Calculated properties

GGA-PBE run on WRuP2 (#31), +1.5% [100]/[001] shear strain finished: mean density of states in a window of roughly ±0.2 eV centred on EF = 0.610 states/eV per atom
DFT-LDA run on L10 NiFe (#123), +1.5% axial strain in the [001] direction finished: mean density of states in a window of roughly ±0.2 eV centred on EF = 0.606 states/eV per atom, mean Fermi velocity ⟨vF⟩ = 4.834 10⁵ m/s, spin polarization P close to the Fermi level = -37.20 %, maximum site-projected spin moment = 2.660 μ_B, energy difference ΔE with respect to the unstrained lattice = 1.985 meV/atom, longitudinal stress in uniaxial tension (+) or compression (−) = 3.486 GPa [expt.: unstrained NiFe (alloy, Fm-3m): ordered moment 2.6 μB (for Fe, neutron diffuse scattering)]